{"compound": "MoTe2", "space_group": "P-6m2", "method": "LDA", "remark": "doubtful: it includes the strain energy of another functional's geometry", "formation energy per atom [eV per atom]": -0.25, "observed": "MoTe2 (P21/m): formation enthalpy -84 kJ/mol, or -0.2902 eV/atom (powder, 298.15 K, quoted from O'Hare and Hope)"}
{"compound": "rock-salt ScN", "space_group": "Fm-3m", "system": "+3% uniaxial strain along [111]", "method": "PET-MAD-S 1.6 (machine-learned potential)", "strain-induced change in total energy [meV/atom]": 12.55, "uniaxial stress σ (positive in tension) [GPa]": 11.91}
{"compound": "half-Heusler PtHfGe", "space_group": "F-43m, no. 216", "system": "+1.6% biaxial strain in the (111) plane", "method": "PET-OMAD-S (machine-learned potential)", "strain-induced change in total energy [meV/atom]": 8.148, "average of the two in-plane principal stresses (tension taken as positive) [GPa]": 4.216}
{"compound": "CdScAsS", "space_group": "R3m", "method": "HSE", "theoretical band gap [eV]": 2.21}
{"compound": "MgIn2Se4", "space_group": "Fd-3m", "method": "DD-RSH-CAM", "theoretical band gap [eV]": 2.06}
{"compound": "AuRbCs3I2Cl", "space_group": "Pm, no. 6", "method": "r²SCAN", "remark": "without LO-TO splitting", "highest-frequency Γ mode without LO–TO splitting [cm⁻¹]": 105}
{"compound": "Cu2Rh4WMo", "space_group": "Cmmm, no. 65", "method": "LDA", "theoretical band gap [eV]": 0.00}
{"compound": "Sc4AsSb2Bi", "space_group": "P2/m, no. 10", "method": "PET-OMAD-S (machine-learned potential)", "lowest optical phonon frequency at Γ (imaginary shown as negative) [cm⁻¹]": 64.92}
{"compound": "InCdBa2", "space_group": "Immm, no. 71", "method": "GGA-PBEsol", "unit-cell edge length a [Å]": 5.878, "unit-cell parameter b [Å]": 5.881, "c-axis length [Å]": 8.331, "ρ [g/cm^3]": 5.788, "average distance from each atom to its closest neighbor [Å]": 3.602, "mean Cd–neighbor distance (8 nearest neighbors) [Å]": 3.603}
{"compound": "V2PbO6", "space_group": "P-31m, no. 162", "method": "SOGGA", "remark": "doubtful: the gap is so narrow that the bands may be crossed or inverted", "theoretical band gap [eV]": 0.09, "observed": "V2PbO6 (Pnma): band gap 2.6 eV"}
{"compound": "2H-TaS2", "system": "+3% uniaxial strain along [1-100]", "method": "rev-vdW-DF2", "lowest optical phonon frequency at Γ (imaginary shown as negative) [cm⁻¹]": 23.80}
{"compound": "cadmoselite (CdSe)", "system": "-1% biaxial strain in the (10-10) plane", "method": "PET-OMat-S (machine-learned potential)", "strain-induced change in total energy [meV/atom]": 1.253, "average of the two in-plane principal stresses (tension taken as positive) [GPa]": -0.678}
{"compound": "AlInBAs3", "space_group": "P3m1, no. 156", "method": "LDA", "lowest optical phonon frequency at Γ (imaginary shown as negative) [cm⁻¹]": 45.18}
{"compound": "Au2AsPO8", "space_group": "C2, no. 5", "system": "+2.4% uniaxial strain along [010]", "method": "HSE", "theoretical band gap [eV]": 3.59}
{"compound": "Nb2TaZrN4", "space_group": "Pmm2, no. 25", "method": "GGA-PBEsol", "density of states within about 0.2 eV of the Fermi energy [states/eV per atom]": 0.340, "G_VRH [GPa]": 196.4, "Hill Young's modulus EH [GPa]": 490.2, "Poisson's ratio (Hill)": 0.248, "vL (polycrystal) [km/s]": 7.679, "aggregate shear-wave velocity VS [km/s]": 4.444}
{"compound": "LaGdON", "space_group": "P2/m, no. 10", "method": "r²SCAN", "Poisson's ratio (Hill)": 0.255, "vL (polycrystal) [km/s]": 5.557, "aggregate shear-wave velocity VS [km/s]": 3.185, "Debye temperature from elastic constants [K]": 415.8}